Computed values

Formula, Symmetry, System, Theory, Volume [Å³ per atom], measured
SnGe3Si6, Imm2, +3% biaxial strain in the (100) plane, BEEF-vdW, 23.9, -
ZnSbTe, Pmn21, -, AM05, 25.7, -
ZrSi, Fm-3m, -, r2SCAN, 19.7, ZrSi (Cmcm): volume = 17.49 Å³/atom (diffraction)
Bi3GaIn2, "Cm, No. 8", -, HSE06, 28.4, -